DFT results

DFT (PBEsol) predicts that Mg3CdHf4Au6 (Pm) has a volume of 19.7 Å³/atom.

vdW-DF2 gives 1T-TiS2 (P-3m1) a shear modulus (Hill average) of 21.89 GPa, a Young's modulus (Hill average) of 54.59 GPa, an elastic constant C11 of 128.2 GPa, an elastic constant C12 of 27.86 GPa and an elastic constant C13 of 10.07 GPa.

DFT (PBEsol) predicts that PbZrO3 (R-3c) ([1-100]–[0001] shear strain: +1.5%) has an onset of strong absorption (10 per μm) of 3.251 eV, a reflectance at 589 nm of 22.82 %, a refractive index at 589 nm of 2.829, an extinction coefficient at 589 nm of 0.000, a refractive index at 193 nm of 2.417 and an extinction coefficient at 193 nm of 2.306. Experiment gives unstrained PbZrO3 (Pbam) a refractive index of 2.2 (at 589 nm, greatest principal value).

r2SCAN+rVV10 gives r-BN ([1-100]–[11-20] shear strain: +3%) a mean electron effective mass of 0.48 m_e.

HSE06 hybrid DFT predicts that Zr6AlCrO2 (Amm2) (at 4 GPa) has a computed band gap of 0.00 eV.

DFT (PBEsol) gives L12 AgCu3 (Pm-3m) (cell parameters taken from PdCu3) a shear modulus (Hill average) of 60.13 GPa, a Young's modulus (Hill average) of 163.0 GPa, an elastic constant C11 of 229.0 GPa, an elastic constant C12 of 166.5 GPa, an elastic constant C44 of 93.01 GPa and a Poisson's ratio (Hill average) of 0.355.

HSE06 hybrid DFT gives MgCu2HfTe4 (I-42m) a volume of 30.2 Å³/atom.

r2SCAN meta-GGA predicts that RbLiAg2Te2 (P-3m1) has a formation energy of -0.70 eV/atom.

r2SCAN+D3(BJ) predicts that C11H12FIN4O3 (P1) has a volume of 9.9 Å³/atom. In experiments on it, the volume is 10.30 Å³/atom (293 K, diffraction).

DFT-LDA gives HCl (Pnma) a mean electron effective mass of 0.87 m_e.

r2SCAN meta-GGA predicts that LaV2B2 (I4/mmm) has a density of 5.614 g/cm³, a mean distance to the nearest neighbour of 2.365 Å, a lattice constant a of 3.707 Å, a lattice constant c of 11.30 Å and a mean distance from the V site to its 4 nearest neighbours of 2.177 Å.

SevenNet-0 (machine-learned potential) gives Mg4Cu2S5O (C2/m) a lowest optical phonon at the zone centre (negative if imaginary) of -62.44 cm⁻¹.

DFT (PBEsol) gives Ti3ZrC3 (Cmcm) (remark: without LO-TO splitting) a highest zone-center phonon frequency of 675 cm-1.

HSE06 hybrid DFT gives Fe2Pt3Co7 (C2/m) a net magnetic moment of 1.85 μB/atom.

DFT (PBEsol) predicts that Ti2FeIr2CuGa2 (P-4m2) ((001) biaxial strain, ε = -0.5%) has a net magnetic moment of 0.11 μB/atom.

HISS predicts that GdO2 (C2/m) has a largest spin moment on one atom of 6.927 μB.

PBEsol+DMFT predicts that FeCoPd6 (P4/mmm) ((001) biaxial strain, ε = -0.75%) has a computed band gap of 0.00 eV.

rVV10 predicts that CoPtSe4 (P2/m) has a density of states within about 0.4 eV of the Fermi level of 0.484 states/eV per atom.

r2SCAN meta-GGA gives NaAg3VTe4 (P-43m) a net magnetic moment of 0.11 μB/atom.

r2SCAN meta-GGA gives monoclinic Y2O3 a shortest distance from O to its first shell of neighbours of 2.186 Å and a longest distance from O to its first shell of neighbours of 2.710 Å.

GW (G0W0@r2SCAN) gives H4Pb2CuO4Cl2 (P4mm) a median energy of the optical transitions of 10.53 eV.

PET-MAD-S 1.6 (machine-learned potential) gives NbW2Mo4 (C2/m) a lowest optical phonon at the zone centre (negative if imaginary) of 93.82 cm⁻¹.

r2SCAN meta-GGA gives CdAl4Sb4Se (R3m) (+2.4% uniaxial strain parallel to [11-20]) a volume of 29.7 Å³/atom.

TASK gives Cu2ZnGeSe4 (Pmn21) a computed band gap of 0.68 eV. Experiment gives Cu2ZnGeSe4 (tetragonal) a band gap of 1.63 eV.